Simulation summary

NaSn2As2 (R-3m, rhombohedral) by r²SCAN+rVV10 -> volume 25.4 Å³ per atom [observed: volume = 25.55 Å³/atom (diffraction)]
Cu2GeTe2Se (Cmc21) by r²SCAN -> volume 25.0 Å³ per atom
MgMo2O7 (Pa-3, cubic) by r²SCAN+U -> volume 17.9 Å³ per atom [observed: MgMo2O7 (P21/c): volume = 15.68 Å³/atom (diffraction)]
RbSbTeO6 (P312) by r²SCAN -> volume 16.9 Å³ per atom